Calculated properties

1. Ga₅P₄As [Cm]: PET-OMAD-S (machine-learned potential) atomic volume 21 Å³ per atom
2. wurtzite GaN [P63mc], +1.5% biaxial strain in the (0001) plane: PET-OMat-S (machine-learned potential) atomic volume 12 Å³ per atom [expt.: unstrained GaN (P63mc): volume = 11.52 Å³/atom (diffraction)]
3. VAg3 [Pm-3m], +1% uniaxial strain along [111]: GGA-PBEsol magnetization M 0.9 μ_B/atom
4. zinc-blende molybdenum mononitride: optB88-vdW average DOS within approximately ±0.2 eV of the Fermi level 1.044 states/eV per atom, ⟨vF⟩ 3.840 10⁵ m/s